Computed values

formula & symmetry & method & result & experiment \\
\hline
NaMn$_{3}$ZnAs$_{3}$ & R$\bar{3}$m, no. 166 & r²SCAN & crystal density 5.12 g cm⁻³; formation energy ΔE$_{cp}$ relative to the most competing phases 122 meV atom⁻¹; cohesive energy of the solid 2.96 eV atom⁻¹; total DOS at the Fermi energy 0.09 per eV per atom & - \\
LaMnAsSe & P4/nmm, no. 129 & r²SCAN & ΔE$_{f}$ -1.37 eV atom⁻¹ & - \\
Ce3Y4O12 & P1 & r²SCAN & ΔE$_{f}$ -3.78 eV atom⁻¹ & - \\
Mg2FeWO6 & P1 & r²SCAN+U & crystal density 5.82 g cm⁻³ & - \\
LiGe$_{2}$VO$_{6}$ & C2/c, no. 15 & r²SCAN+U & mean atomic volume 10.8 Å³ per atom & LiGe2VO6 (P21/c): volume 11.04 Å³/atom (diffraction) \\
Ta$_{2}$O$_{5}$ (tantala) & I$\bar{4}$m2, no. 119 & r²SCAN & crystal density 7.55 g cm⁻³; formation energy ΔE$_{cp}$ relative to the most competing phases 61 meV atom⁻¹; cohesive energy of the solid 7.33 eV atom⁻¹ & Ta2O5 (orthorhombic): density 8.02 g/cm³ (theoretical density); Ta2O5 (phase not stated): cohesive energy 7.16 eV per atom (atomization enthalpy at 298 K, from measured heats, thermochemical cycle) \\
SrY2BeO5 & I4/mcm & r²SCAN & crystal density 5.57 g cm⁻³; formation energy ΔE$_{cp}$ relative to the most competing phases 5 meV atom⁻¹; cohesive energy of the solid 6.59 eV atom⁻¹ & - \\
K$_{2}$NiO$_{3}$ & Immm, no. 71 & r²SCAN+rVV10 & magnetic moment per atom 0.00 μ_B/atom & - \\
Na$_{2}$Y$_{2}$SnTe$_{5}$ & R3m, no. 160 & r²SCAN & magnetic moment per atom 0.00 μ_B/atom & - \\
Ga$_{2}$SnSe$_{3}$ & P3m1, no. 156 & HSE & calculated band-gap energy 1.47 eV & - \\
AuScF$_{4}$ & Imma, no. 74 & r²SCAN & mean atomic volume 17.8 Å³ per atom & - \\
ZrTeO$_{4}$ & P2/c, no. 13 & r²SCAN & ΔE$_{f}$ -2.23 eV atom⁻¹ & - \\
LiYSeS & P2$_{1}$2$_{1}$2$_{1}$, no. 19 & r²SCAN & crystal density 3.79 g cm⁻³; formation energy ΔE$_{cp}$ relative to the most competing phases 49 meV atom⁻¹; cohesive energy of the solid 4.79 eV atom⁻¹ & - \\
wurtzite-stannite Cu$_{2}$HgGeS$_{4}$ & - & HSE & calculated min. direct gap 1.19 eV & band gap 1.6 eV (high-temperature orthorhombic) \\
SrLaC3 & I213 & r²SCAN & magnetic moment per atom 0.18 μ_B/atom & - \\
V$_{5}$F$_{17}$ & C2/m, no. 12 & r²SCAN+U & ΔE$_{f}$ -3.08 eV atom⁻¹ & - \\
NaLa$_{2}$TaO$_{6}$ & I4/m, no. 87 & HSE & calculated band-gap energy 4.88 eV & - \\
Gd$_{2}$OsO$_{7}$ & Cmcm, no. 63 & r²SCAN & crystal density 6.47 g cm⁻³; formation energy ΔE$_{cp}$ relative to the most competing phases 21 meV atom⁻¹; cohesive energy of the solid 5.96 eV atom⁻¹ & - \\
FeO(SO$_{4}$) & C2/c, no. 15 & r²SCAN+U & crystal density 3.42 g cm⁻³ & - \\
LaBi$_{2}$O$_{4}$I & P4/mmm, no. 123 & GGA-PBE & crystal density 7.71 g cm⁻³; cohesive energy of the solid 4.77 eV atom⁻¹ & - \\
TlAsTeO$_{6}$ & P$\bar{3}$1c, no. 163 & r²SCAN & ΔE$_{f}$ -1.14 eV atom⁻¹ & - \\
AuTaS4 & I4/mcm & rev-vdW-DF2 & ΔE$_{f}$ -0.40 eV atom⁻¹ & - \\
LiScF4 & Cccm & r²SCAN & ΔE$_{f}$ -3.87 eV atom⁻¹ & - \\
scheelite-type potassium periodate & - & r²SCAN & mean atomic volume 17.2 Å³ per atom & volume 17.49 Å³/atom (diffraction) \\